Computed values

[HISS] β-Co2As2O7 (space group C2/m): net magnetic moment = 0.55 μB/atom
[r²SCAN] Hf4SeS (space group #187): density of states within about 0.4 eV of the Fermi level = 0.442 states/eV per atom
[HSE] Cu2HgSiSeSTe2 (space group Cm): volume = 24.8 Å³/atom
[MACE-MPA-0 (machine-learned potential)] CoAg2Cu3 (space group P-3m1), (10-10) surface, 9.2 Å film: surface energy = 0.87 J/m2
[HSE] BiAs3 (space group #166) (remark: doubtful: it includes the strain energy of another functional's geometry): formation energy = 0.02 eV/atom
[optB86b-vdW] 2H beta-gallium selenide, Se-site Ni, sublattice concentration 1/16 (remark: doubtful: it includes the strain energy of another functional's geometry): substitution energy = 2.77 eV
[GGA-PBEsol] Ga4As3Sb (space group #8), Sb-site Bi (site 2 of 2), sublattice concentration 1/6: substitution energy = 0.54 eV
[HSE] TaNb2Mo3 (space group #123), Nb-site Ti, sublattice concentration 1/8: density of states within about 0.4 eV of the Fermi level = 0.706 states/eV per atom
[MACE-MPA-0 (machine-learned potential)] Mg4HfAg5 (space group #123): volume = 18.7 Å³/atom
[r²SCAN] Nb4Mn4Ni4Al3Ga (space group #215): volume = 13.2 Å³/atom
[HISS] Mg14YSc (space group #123), neutral O interstitial, 64 atoms/cell: density of states within about 0.4 eV of the Fermi level = 0.407 states/eV per atom
[optPBE-vdW] Li8N2Te (space group #109), Te-site As, sublattice concentration 1/4: substitution energy = 1.66 eV
[SevenNet-l3i5 (machine-learned potential)] CaPd6Cu6 (space group C2/m), neutral Cu-on-Pd antisite (site 3 of 3), 26-atom cell, from the pure elements: formation energy = 0.31 eV
[GGA-PBEsol] Ga2AlTe4 (space group I-42m): density of states within about 0.4 eV of the Fermi level = 0.385 states/eV per atom, highest zone-centre vibration of the computed cell = 304.3 cm⁻¹
[r²SCAN] CsMgAgS2 (space group Cmme), neutral Mg-on-Ag antisite, 30-atom cell, from the pure elements: formation energy = 0.57 eV
[HSE12s] VRh2Ga (space group #123), neutral antisite vanadium on the Ga sublattice, 32 atoms/cell: density of states within about 0.4 eV of the Fermi level = 0.467 states/eV per atom
[GGA-PBEsol] YRh2PtB (space group #10), Y-site Hf, sublattice concentration 1/6: substitution energy = 0.68 eV
[r²SCAN] LaYSbTe (space group R3m), Pb substituting for Sb, 1 in 7: density of states within about 0.4 eV of the Fermi level = 0.410 states/eV per atom
[r²SCAN] SnClI (space group #62), neutral antisite Sn on the Cl sublattice, 24 atoms/cell (remark: doubtful): net spin moment of the cell = 0.333 μB, largest spin moment on one atom = 0.092 μB
[HSE06+D3(BJ)] VPt3S2Se6 (space group Pm): calculated band gap = 0.00 eV
[GGA-PBEsol] Ta3Nb5 (space group #123), (110) facet, film thickness 4.6 Å: density of states within about 0.2 eV of the Fermi level = 1.075 states/eV per atom
[HSE] wurtz-kesterite Li2ZnSnS4: calculated widest gap near the Fermi level = 3.416 eV, calculated gap between filled and empty levels = 3.416 eV; vs observed: band gap 2.87 eV (powder, diffuse reflectance)
[HSE] SrLaIr2Ga2 (space group #164), (11-20) facet, film thickness 4.3 Å: work function = 2.92 eV
[HISS] KCuTe (space group #187), (11-20) facet, film thickness 15.4 Å: calculated band gap = 2.23 eV